At the rSCAN level, ordered Ta0.5Nb0.5Ni3 (Pmm2) shows a theoretical bandgap of 0.0 eV.
According to GGA-PBEsol, rutile-type NiF2 (+0.8% biaxial strain in the (001) plane) (remark: without LO-TO splitting) has a top zone-centre optical mode of 480 1/cm.
According to SevenNet-l3i5 (machine-learned potential), InScSe3 (R-3c) has a min. optical phonon freq. at Γ (imag. as negative) of -53.41 1/cm.
At the r²SCAN level, Mg2MnNb2O8 (C2/c) shows a maximum atom-resolved spin moment of 4.510 μ_B.
At the rev-vdW-DF2 level, Sn2SSe (Pmn21) shows an orientationally averaged effective hole mass (harmonic average) of 0.252 m₀.
According to GGA-PBE, a sheet of GeSb2Te4 has a lattice constant a of 4.257 angstrom, a mean nearest-neighbour (NN) spacing of 2.982 angstrom, a z_max − z_min of the atomic positions of 11.12 angstrom, a min. Ge–1NN distance of 2.831 angstrom and a distance from germanium to the furthest atom in its first coordination sphere of 2.831 angstrom.
Experiment gives CaCr2O4 (Pmmn) a volume of 11.79 Å³/atom (diffraction). At the GGA-PBEsol level, CaCr2O4 (Imma) shows a volume of 11 Å³ per atom.
At the PBE+D3(BJ) level, MoReS2Se2 (P3m1) (at 3 GPa) shows a lattice constant a of 3.149 angstrom, a c-axis length of 12.05 angstrom, a D_calc of 8.091 g/cc, a mean nearest-neighbour (NN) spacing of 2.428 angstrom, a min. Mo–1NN distance of 2.388 angstrom and a distance from molybdenum to the furthest atom in its first coordination sphere of 2.510 angstrom.
At the r²SCAN level, PbTi2NbO6 (P4/mmm) shows a volume of 12 Å³ per atom.
According to LAK, Cd5HgS5Se (P3m1) has an electron effective mass m* of 0.16 m₀.
When MgB2 (P6/mmm) is measured, the formation enthalpy is -13.3 kcal/mol (298 K). According to MACE-MPA-0 (machine-learned potential), AlB2-type MgB2 (P6/mmm) has a formation energy from the elements of -0.1 eV per atom.
At the HSE06@PBE level, SrAl2SnO6 (I-42m) shows a theoretical minimum direct band gap of 2.489 eV.
Measurements on unstrained AlP (F-43m) find a smallest direct gap of 3.55 eV (300 K). According to GGA-PBE, B3 AlP (+2.4% biaxial strain in the (110) plane) has a theoretical minimum direct band gap of 2.538 eV.
According to GGA-PBEsol, CoMgTi4O8 (F-43m) (remark: doubtful) has a magnetic moment of 0.1 μB/atom.
According to SevenNet-0 (machine-learned potential), Ru6Ir (P-3m1) (+0.8% biaxial strain in the (10-10) plane) has a strain energy of 0.750 meV per atom and a mean in-plane stress σ_∥ (positive = tensile) of 1.042 GPa.
According to HSE06@PBE, ordered Ta1.5Nb0.5O5 (Pmm2) has a theoretical bandgap of 3.6 eV.
When unstrained C (Fd-3m) is measured, the volume is 5.67 Å³/atom (323 K, diffraction). According to PET-OMat-S (machine-learned potential), cubic diamond (C) (-0.5% biaxial strain in the (001) plane) has a volume of 6 Å³ per atom.
According to rev-vdW-DF2, ordered W0.5Mo0.5Te2 (C2/m) (+1.6% uniaxial strain along [001]) has a strain energy of 2.316 meV per atom and a uniaxial tensile stress (negative in compression) of 1.851 GPa.
At the r2SCAN+rVV10 level, orthorhombic ZnSb (Pbca) (+1% uniaxial strain along [100]) shows a strain energy of 0.623 meV per atom and a uniaxial tensile stress (negative in compression) of 0.825 GPa.
At the PBE+D3(BJ) level, an atomically thin sheet of HfTe2 shows a vacuum work function of 4.7 eV.
At the SevenNet-0 (machine-learned potential) level, Ca6O4SeS (P-3m1) shows a second-order elastic constant C44 of 51.11 GPa.
Experimentally, unstrained HfO2 (monoclinic, P21/c) has a smallest direct gap of 5.61 eV (powder, 300 K, diffuse reflectance). According to HSE06@PBE, tetragonal HfO2 (+3% uniaxial strain along [100]) has a theoretical minimum direct band gap of 6.382 eV.
According to PW91, Ga6P2AsSb3 (Pm) (-2.4% biaxial strain in the (001) plane) has a volume of 25 Å³ per atom.
According to r²SCAN, WN (P63mc) (+1% biaxial strain in the (0001) plane) has a N(E) within ~0.2 eV of E_F of 0.695 states/eV per atom, a mean carrier speed at the Fermi energy of 3.896 10⁵ m/s, a strain energy of 3.214 meV per atom and a mean in-plane stress σ_∥ (positive = tensile) of 4.408 GPa.
Experimentally, unstrained GaS (P63/mmc) has a volume of 21.57 Å³/atom (diffraction). According to PET-OMat-S+D3(BJ) (machine-learned potential), hexagonal GaS (-1.6% biaxial strain in the (0001) plane) has a volume of 21 Å³ per atom.
According to GFN1-xTB (tight binding), ZrPtS2Se2 (Pm) (remark: doubtful: it relaxed to a cell whose proportions differ from the given one's by over 8%) has an orientationally averaged effective hole mass (harmonic average) of 0.537 m₀, a G_H of 17.76 GPa, a VRH Young's modulus of 47.96 GPa and a Poisson's ratio ν_H in the Hill approximation of 0.350.
According to LDA, MgY2Te4 (P-6m2) has a formation energy from the elements of -1.0 eV per atom.
According to GGA-PBEsol, Sr2RuNbO6 (P4/mmm) (remark: doubtful) has a spin polarization near the Fermi level of -33.90 %.
According to GGA-PBE, MnCo3Ge2 (Pnma) has a volume of 12 Å³ per atom.
According to MACE-MPA-0 (machine-learned potential), LiCd7 (P-6m2) has a formation energy from the elements of -0.1 eV per atom.
As measured, unstrained Zr0.5Ti0.5O2 (alloy, Pbcn) has a band gap of 3.65 eV (diffuse reflectance at room temperature). According to HSE03, ordered Zr0.5Ti0.5O2 (C2) (on the lattice of ZrSnO4) has a theoretical minimum direct band gap of 4.992 eV.
In experiments on Mg0.5Zn0.5O (alloy), the band gap is 4.5 eV (film). According to GGA-PBE, ordered Mg0.5Zn0.5O (P3m1) (+0.5% biaxial strain in the (0001) plane) has a theoretical bandgap of 1.8 eV.